PBE+rVV10L predicts that ordered Ba0.5Sr0.5HfO3 (space group Pmm2) (+2% biaxial strain parallel to (100)) has an electron effective mass m* of 0.55 m0.
DFT-PBEsol predicts that LaBiAl2O6 (space group R32) has a lowest q = 0 optical phonon frequency ν_opt (minus sign if imaginary) of -83.78 cm⁻¹.
DFT-r2SCAN gives NaMn3O6F (space group R-3) a max. atomic spin moment m_s of 2.970 μB.
DFT-PBE predicts that Cr23B2C4 (space group Imm2) has a magnetic moment of 0.00 μ_B/atom.
DFT-PBEsol gives SrMgTi2O6 (space group Fm-3m) a D_calc of 4.399 g/cm³, an average nearest-neighbor distance of 2.087 Å, a lattice parameter a of 7.711 Å and an average distance from the Mg site to its 12 nearest neighbors of 2.726 Å.
DFT-PBEsol gives KCu3S2 (space group C2/m) a mean atomic volume of 17.2 A^3/atom. Experiment gives KCu3S2 (C2/m) a volume of 18.23 Å³/atom (diffraction).
PBE+U gives BaMnSb2 (space group I4/mmm) (at 2 GPa) a magnetic moment of 0.00 μ_B/atom.
GFN1-xTB (tight binding) gives InGaAlAs3 (space group Cm) (+1% uniaxial deformation along [001], cell otherwise fixed) an E_strained − E_unstrained of 0.579 meV/atom and a σ (uniaxial, tension positive) of 0.772 GPa.
DFT-PBEsol predicts that MgCd2Te3 (space group P3m1) (-2.4% uniaxial strain parallel to [11-20]) has a mean atomic volume of 33.7 A^3/atom.
rev-vdW-DF2 predicts that SnBr2 (space group Pnma) (-1.2% biaxial strain parallel to (001)) has an E_strained − E_unstrained of 0.813 meV/atom and a mean in-plane stress σ_∥ (positive = tensile) of -0.291 GPa.
WC predicts that Sn2FeNbO6 (space group P4/mmm) (under an applied pressure of 1.5 GPa) has a magnetic moment of 0.35 μ_B/atom.
MACE-MPA-0 (machine-learned potential) gives Fe3CoNi8 (space group P2/m) a B_0 of 206 GPa.
DFT-r2SCAN gives NbMoCSi (space group Pmm2) a D_calc of 7.205 g/cm³ and an average nearest-neighbor distance of 2.317 Å.
GW (G0W0@PBE) predicts that BHfN2Cl (space group I-4m2) has a calculated bandgap energy of 4.15 eV.
PBE+D3(BJ) gives Ti2Se2STe (space group P3m1) (at 4 GPa) a lattice parameter a of 3.378 Å, a unit cell dimension c of 12.06 Å, a D_calc of 5.760 g/cm³, an average nearest-neighbor distance of 2.519 Å, a shortest center-to-vertex distance in the S coordination polyhedron of 2.398 Å and a maximum distance from S to its first-shell neighbors of 2.398 Å.
PET-OMat-S (machine-learned potential) gives Si3Ge2Sn (space group P3m1) (+3.6% biaxial strain in the (0001) plane) a mean atomic volume of 25.3 A^3/atom.